DFT results

Q: What does r2SCAN give for langasite-type Sr₃Ga₃TaSi₂O₁₄?
A: The maximum polar LO phonon wavenumber is 1034 1/cm.

Task: estimate the HSE06+SOC result for holes in the valence band of pyrite PtN₂.
Answer: thermopower at 900 K for a doping level of 1e+18 cm⁻³ 713 μV K⁻¹, thermopower at 900 K for a doping level of 1e+19 cm⁻³ 515 μV K⁻¹, thermopower at 900 K for a doping level of 1e+20 cm⁻³ 321 μV K⁻¹ and thermopower at 900 K for a doping level of 1e+21 cm⁻³ 149 μV K⁻¹

Task: estimate the r2SCAN+rVV10 result for orthorhombic Bi3 Ni1 (Pnma).
Answer: upper limit of the phonon spectrum 209 1/cm, mean vibrational frequency 88 1/cm, first-moment Debye temperature 168 K, widest phononic band gap 33 1/cm, ZPVE 16.3 meV/atom and specific heat at constant volume at 298 K 0.143 J g⁻¹ K⁻¹
When it is measured, the Debye temperature is 127.8 K (orthorhombic, ceramic, calorimetric, low-temperature specific heat fit).

Q: What does r2SCAN+U and HSE06 give for MnInF5 (C2/c)?
A: The ε_inf is 2.18, the refractive index n is 1.47, the double refraction is 0.028, the reflectance in the transparent region below the gap is 0.037, the clamped-ion polarisability is 6.96 Å³ per formula unit and the maximum polar LO phonon wavenumber is 636 1/cm.

Q: What does HSE06+SOC give for electrons in hexagonal Li3P (P63/mmc)?
A: The thermopower at 900 K for a doping level of 1e+18 cm⁻³ is -542 μV K⁻¹, the thermopower at 900 K for a doping level of 1e+19 cm⁻³ is -346 μV K⁻¹ and the thermopower at 900 K for a doping level of 1e+20 cm⁻³ is -163 μV K⁻¹.

Task: estimate the r2SCAN+rVV10 result for spinel Lu₂CdSe₄.
Answer: upper limit of the phonon spectrum 223 1/cm, frequency of the highest longitudinal optical (LO) mode at the Γ point 223 1/cm, mean vibrational frequency 126 1/cm, first-moment Debye temperature 242 K, widest phononic band gap 18 1/cm and ZPVE 23.5 meV/atom

Q: What does r2SCAN+SOC give for holes in the valence band of cubic ordered Hg₀.₂₅Cd₀.₇₅Se (P4̄3m) (remark: The undoped crystal's own electrons and holes change the coefficient by 10 μV/K or more up to 10¹⁸ per cm³ at 600 K and up to 10¹⁹ at 900 K, and the second set's often at heavier doping and lower temperature too. Those values, of which some even have their sign reversed, hang on the gap, and on giving electrons and holes the same relaxation time. r2SCAN usually makes a gap too narrow. HSE06 gives these bands a gap of 0.94 eV)?
A: The highest power factor normalised by the relaxation time at 300 K is 7.0 ×10¹⁰ W/(m K² s), the highest power factor normalised by the relaxation time at 600 K is 28 ×10¹⁰ W/(m K² s) and the highest power factor normalised by the relaxation time at 900 K is 56 ×10¹⁰ W/(m K² s).

Task: estimate the r2SCAN result for orthorhombic Al1 Pd2 Sr1 (Pmmn).
Answer: electron–phonon coupling constant λ 0.21, relative contribution of the three lowest phonon branches to λ 26 %, superconducting critical temperature Tc 0.00 K, superconducting Tc from anisotropic theory 0.00 K, phonon-enhanced Sommerfeld coefficient 3.8 mJ/(K² mol of formula units) and total DOS at the Fermi level (both spins) 0.33 per eV per atom

Q: What does r2SCAN+SOC give for n-type carriers in monoclinic K1 Nd1 O3 Pd1 (C2/m) (remark: The undoped crystal's own electrons and holes change the coefficient by 10 μV/K or more up to 10¹⁹ per cm³ at 900 K, and the second set's often at heavier doping and lower temperature too. Those values hang on the gap, and on giving electrons and holes the same relaxation time. r2SCAN usually makes a gap too narrow. In the DFT code and without spin-orbit coupling, HSE06 gives these bands a gap of 2.35 eV)?
A: The thermopower at 900 K for a doping level of 1e+18 cm⁻³ is -421 μV K⁻¹, the thermopower at 900 K for a doping level of 1e+19 cm⁻³ is -473 μV K⁻¹, the thermopower at 900 K for a doping level of 1e+20 cm⁻³ is -314 μV K⁻¹ and the thermopower at 900 K for a doping level of 1e+21 cm⁻³ is -121 μV K⁻¹.

Q: What does HSE06+SOC give for n-type carriers in monoclinic Cu2 Hg1 In2 S5 (Cm)?
A: The highest power factor normalised by the relaxation time at 300 K is 1.3 ×10¹⁰ W/(m K² s), the highest power factor normalised by the relaxation time at 600 K is 3.8 ×10¹⁰ W/(m K² s) and the highest power factor normalised by the relaxation time at 900 K is 6.8 ×10¹⁰ W/(m K² s).

Task: estimate the r2SCAN result for Sr2Cu3O4Cl2 (I4/mmm) (remark: without LO-TO splitting).
Answer: maximum zone-center phonon frequency (no LO-TO splitting) 601 1/cm

Q: What does r2SCAN give for monoclinic Cu2 S2 Si1 Te2 Zn1 (C2) (at 600 K)?
A: The third-order anharmonic force in classically sampled thermal configurations as a percent of the harmonic force is 29, the percentage of the inverse lifetime of heat-carrying phonons due to four-phonon collisions is 20 and the tunnelling contribution as a percentage of thermal conductivity is 5.